Calculations on F1 Fe1 O3 Te1 [#14] with PBE+U yield a mean atomic volume of 14 Å^3/atom. Measurements on F1 Fe1 O3 Te1 (P21/c) find a volume of 13.11 Å³/atom (293 K, diffraction). With PET-OMAD-S (machine-learned potential), we obtain for Li4NiPdAs4 [C2/m] (+1% biaxial strain in the (001) plane) a mean atomic volume of 17 Å^3/atom.